Within r2SCAN, V₄WC₄ [I4/m] is found to have a volume of 10.0 A^3/atom. Within r2SCAN+rVV10, Sr₅Pt₄Sb₄Cl₂ [R3̄m] is found to have a volume of 27.1 A^3/atom. Nb₂₀Co₃Pt₆Al [Pm] was studied in r2SCAN, where its volume equals 16.6 A^3/atom. Within r2SCAN, Pt3Cu5 [P63/mmc] is found to have a volume of 13.2 A^3/atom. Ba₈Sr₈Ca₇GdMo₈O₄₇N [P1] was studied in r2SCAN, where its volume equals 14.4 A^3/atom. Within r2SCAN, Ca₂₀Si₈O₃₃(CO₃)₃ [P1] is found to have a volume of 13.3 A^3/atom. Within r2SCAN, Al7C3N3 [P63mc] is found to have a volume of 11.1 A^3/atom. When it is measured, the volume is 10.99 Å³/atom (diffraction). Sn3Se [Pmm2] was studied in r2SCAN+rVV10, where its volume equals 27.3 A^3/atom. ZrSi2 [Cmcm] was studied in r2SCAN, where its volume equals 16.8 A^3/atom. Measurements on it find a volume of 16.79 Å³/atom (diffraction). LiTl₈YCu₆F₂₄ [Pm3̄] was studied in r2SCAN, where its volume equals 14.6 A^3/atom. La3Sb5O12 [I-43m] was studied in r2SCAN, where its volume equals 17.5 A^3/atom. InGaSbAs [Pna2₁] was studied in HSE06, where its volume equals 28.5 A^3/atom. YMg₅Ge [I4/mmm] was studied in r2SCAN, where its volume equals 22.3 A^3/atom. Within r2SCAN+rVV10, Ac2O2S [P-3m1] is found to have a volume of 21.9 A^3/atom. Mg3Pd20Si6 [Fm-3m] was studied in r2SCAN, where its volume equals 15.1 A^3/atom. calcium fluoroberyllate [I4₁/amd] was studied in r2SCAN, where its volume equals 12.0 A^3/atom.